Simulation summary

When YMoSe3 in P3m1 (+1.2% biaxial strain in the (0001) plane) is calculated with PBE+D3(BJ), the strain normal to the (0001) plane is -0.889 %. We ran r²SCAN on TaSi2C3 in P3m1 (remark: doubtful: it includes the strain energy of another functional's geometry) and found that its formation energy is -0.1 eV per atom. In the lab, NaNO2 (Imm2) shows a = 3.642, b = 5.375, c = 5.653 Å (diffraction, on the paper's own axes). In the lab, unstrained NaNO2 (orthorhombic, Imm2) shows a density of 2.17 g/cm³ (273 K). We ran GGA-PBEsol on NaNO2 in Imm2 (+0.8% uniaxial strain along [001]) and found that its lattice constant a is 3.540 Å, its lattice constant b is 5.412 Å, its lattice constant c is 5.566 Å, its density is 2.149 g/cm³, its mean distance to the nearest neighbour is 1.565 Å and its shortest distance from O to its first shell of neighbours is 1.267 Å. We ran GGA-PBEsol on SnWO5 in Pm and found that its volume is 14 Å³ per atom. We ran PET-OMat-S (machine-learned potential) on RuCoNi2Si8 in P4/mmm and found that its formation energy is -0.4 eV per atom. We ran MACE-MPA-0 (machine-learned potential) on epsilon-Fe3N (under biaxial strain of +1% in the (11-20) plane) and found that its energy relative to the unstrained cell is 1.793 meV/atom and its mean in-plane stress, positive in tension is 2.769 GPa. When SiAl in Cmmm (on the lattice of GeAl) is calculated with GGA-PBE, the density of states within about 0.2 eV of the Fermi level is 0.468 states/eV per atom and the mean Fermi velocity is 13.43 10⁵ m/s. We ran PET-OMat-S (machine-learned potential) on Ni3Ag3Sn2 in Pm (under biaxial strain of +2.4% in the (001) plane) and found that its volume is 17 Å³ per atom. We ran SevenNet-0+D3(BJ) (machine-learned potential) on Bi2Sb2S3Te3 in R3m (+3% biaxial strain in the (001) plane) and found that its energy relative to the unstrained cell is 9.143 meV/atom and its mean in-plane stress, positive in tension is 1.687 GPa. We ran GGA-PBEsol on TaVN2 in P-6 (at 3 GPa) and found that its density of states within about 0.4 eV of the Fermi level is 0.239 states/eV per atom. We ran GGA-PBE on ordered Sc0.5Al0.5N in R-3m and found that its hole mass (harmonic mean over directions) is 0.446 m_e. When Rb4SrSe2F2 in P4/mmm is calculated with PET-MAD-S 1.6+D3(BJ) (machine-learned potential), the bulk modulus is 13 GPa. We ran GFN1-xTB (tight binding) on Pb6ZnSe7 in R-3m and found that its bulk modulus is 71 GPa. When Ta5Cr3Al2C6 in P3m1 (under biaxial strain of +1.5% in the (0001) plane) is calculated with GGA-PBE, the computed band gap is 0.0 eV. We ran GGA-PBEsol on TaNb2N3 in R32 (under biaxial strain of -1% in the (0001) plane) and found that its volume is 10 Å³ per atom. Measurements on ZrSiO4 (tetragonal, I41/amd) find a static permittivity of 12. We ran GGA-PBE on ZrSiO4 in Cmmm and found that its static dielectric constant is 33. As measured, AlN (P63mc) has a volume of 10.43 Å³/atom (diffraction). When AlN in F-43m is calculated with GGA-PBEsol, the volume is 10 Å³ per atom. We ran r²SCAN on HfTiNb2Si4 in Pm (+1.5% biaxial strain in the (100) plane) and found that its volume is 16 Å³ per atom. We ran GGA-PBEsol on NaVO2 in R-3m (-1.5% biaxial strain in the (001) plane) (remark: not the ground state) and found that its lowest optical phonon at the zone centre (negative if imaginary) is 194.0 cm⁻¹. We ran GGA-PBEsol on MgZn3O4 in P3m1 (-2% biaxial strain in the (0001) plane) and found that its volume is 12 Å³ per atom. We ran GGA-PBE on MgZn2O3 in P3m1 (under biaxial strain of +1.5% in the (0001) plane) and found that its energy relative to the unstrained cell is 3.988 meV/atom and its mean in-plane stress, positive in tension is 3.511 GPa. We ran BLYP on RuPtNi2Si4 in Pm (remark: doubtful: it relaxed to a cell whose proportions differ from the given one's by over 8%) and found that its volume is 14 Å³ per atom. Measurements on unstrained ZnSe (zincblende, F-43m) find an electron mass of 0.14 m_e (300 K). When 2H-ZnSe (+1.5% (0001) biaxial strain, out-of-plane dimension fixed) is calculated with GGA-PBE, the mean electron effective mass is 0.09 electron masses. We ran PET-OMat-S (machine-learned potential) on AuCuNiSn in Pmm2 (remark: without LO-TO splitting) and found that its highest zone-center phonon frequency is 205 cm⁻¹.